Computed values

Task: estimate the r2SCAN result for Zr substituting for Sc (site 2 of 3) in Sc3HfC2Sb2 (P3m1) (1 in 12).
Answer: density of states within about 0.4 eV of the Fermi energy 0.442 states/eV per atom

Q: What does r2SCAN give for the LuSF(11-20) surface (R-3m, #166) (7.8 Å film)?
A: The conduction band minimum below the vacuum level is 2.7 eV.

Task: estimate the HSE06 result for TiCu2Ga (Fm-3m, #225).
Answer: density of states within about 0.4 eV of the Fermi energy 0.315 states/eV per atom

Task: estimate the vdW-DF2 result for the Au4Cu4Sn(001) surface (I4/m, #87) (4.3 Å film) (remark: doubtful).
Answer: density of states within about 0.2 eV of the Fermi energy 0.397 states/eV per atom

Task: estimate the MS-PBEl result for Mo3W3Al8 (Amm2, #38).
Answer: density of states within about 0.4 eV of the Fermi energy 0.649 states/eV per atom

Q: What does BEEF-vdW give for the Sr5Se4Te(001) surface (I4/m, #87) (9.4 Å film)?
A: The calculated energy band gap is 2.4 eV.

Experimentally, YScO3 (amorphous) has a band gap of 6.0 eV (film).
Q: What does LAK give for YScO3 (Pmn2_1, #31)?
A: The calculated energy band gap is 2.9 eV.

Task: estimate the SOGGA11 result for ZrCo3Si2 (P6/mmm, #191).
Answer: density of states within about 0.4 eV of the Fermi energy 0.691 states/eV per atom

Experiment gives undoped CsAuI4O12 (C2) a band gap of 2.6 eV.
Task: estimate the B3LYP result for a neutral Vac_O center (site 4 of 6) in CsAuI4O12 (C2, #5) (36-atom cell).
Answer: calculated largest gap near EF 2.587 eV and calculated ε(lowest unoccupied) − ε(highest occupied) 2.587 eV

Q: What does HISS give for In4GaAsSb4 (Imm2, #44)?
A: The calculated energy band gap is 0.4 eV.

Q: What does r2SCAN give for the Nb2V3Al(10-10) surface (P6_3/mmc, #194) (8.4 Å film)?
A: The surface energy per unit area is 2.6 J m⁻².

Q: What does HSE12 give for the Zr3Ti2Ag(110) surface (P4/mmm, #123) (10.8 Å film)?
A: The calculated energy band gap is 0.0 eV.

Q: What does MGGAC give for the NbNiCuAl(110) surface (F-43m, #216) (8.5 Å film)?
A: The density of states within about 0.2 eV of the Fermi energy is 0.475 states/eV per atom.

Q: What does PBEsol give for the Rh5Ni4(101) surface (I4/mmm, #139) (9.9 Å film)?
A: The net spin moment is 0.3 μB per atom.

Q: What does SG4 give for VNi2Al (P4/mmm, #123)?
A: The cell volume per atom is 12 Å3/atom.

Q: What does MACE-MPA-0 (machine-learned potential) give for the Ta2W2Mo(0001) surface (R-3m, #166) (13.7 Å film)?
A: The surface energy per unit area is 3.5 J m⁻².

Q: What does BEEF-vdW give for a neutral Te interstitial in BaCuCrTe3 (P21/m) (24-atom cell)?
A: The M_tot per cell is 12 μ_B and the maximum atom-resolved spin moment is 3.180 μ_B.

Q: What does mTASK give for Pd9AuSn2 (P4/mmm, #123)?
A: The density of states within about 0.4 eV of the Fermi energy is 0.697 states/eV per atom.

Task: estimate the HISS result for a neutral Vac_Se center (next to 2 Hf and 1 Sn) in Hf2TaSn2Se10 (C2/m, #12) (45-atom cell) (remark: doubtful: the cells may differ in a second way, such as a distortion that only some of them made, so their differences needn't come from the stated change).
Answer: density of states within about 0.4 eV of the Fermi energy 0.148 states/eV per atom

Q: What does LDA give for a freestanding sheet of LiSnBr3 (Cmc2_1, #36) (2 layers)?
A: The hole conductivity effective mass (directional harmonic mean) is 1.543 mₑ.

Task: estimate the HSE06 result for the MgCoGe(100) surface (P4/nmm, #129) (5.8 Å film) (remark: doubtful: it includes the strain energy of another functional's geometry).
Answer: surface energy per unit area 1.6 J m⁻²

Q: What does HSE06 give for the Al2PSb(11-20) surface (R3m, #160) (4.1 Å film)?
A: The calculated energy band gap is 2.5 eV.

Q: What does r²SCAN+rVV10 give for an Ag_Ni center in Cu3Au-type Ni3Sn (1 in 24)?
A: The substitution energy is 0.9 eV.

Task: estimate the LDA result for the half-Heusler HfPtPb(110) surface (F-43m, #216) (11.3 Å film).
Answer: calculated energy band gap 0.0 eV

Task: estimate the r2SCAN result for Lu substituting for Sr in alpha-Sr2VO4 (I4/mmm) (1 in 10).
Answer: substitution energy -1.1 eV

Q: What does PET-OMat-S (machine-learned potential) give for Ca8As4BrClI2 (P2/m, #10)?
A: The vt (polycrystal) is 2.262 km/s and the Debye characteristic temperature from elastic data is 241.3 K.

Task: estimate the optB88-vdW result for the Fe2Co2Pd(101) surface (I4/mmm, #139) (10.9 Å film).
Answer: E_vac − EF 4.2 eV

Q: What does mBEEF give for Ta substituting for Ti in Ti6Ir7Al16 (Fm-3m) (1 in 6)?
A: The substitution energy is 0.3 eV.

Q: What does r2SCAN give for the In2AlPAs2(10-10) surface (P-3m1, #164) (13.4 Å film)?
A: The surface energy per unit area is 0.5 J m⁻².

Task: estimate the PBEsol result for Mg14YMn (P-6m2, #187).
Answer: density of states within about 0.4 eV of the Fermi energy 0.569 states/eV per atom, spin polarisation near the Fermi level -17.73 % and maximum atom-resolved spin moment 4.010 μ_B

Q: What does HSE06+D3(BJ) give for a Sb_Sn center in VSnS2Se2 (P-3m1, #164) (1 in 4)?
A: The density of states within about 0.4 eV of the Fermi energy is 0.232 states/eV per atom, the spin polarisation near the Fermi level is 67.16 %, the M_tot per cell is 4.433 μ_B and the maximum atom-resolved spin moment is 1.327 μ_B.

Experiment gives MgSe (Fm-3m) a formation enthalpy of -293 kJ/mol (powder, tabulated experimental enthalpy).
Task: estimate the MS2 result for NiAs-type MgSe (remark: doubtful: it includes the strain energy of another functional's geometry).
Answer: enthalpy of formation -1.3 eV atom⁻¹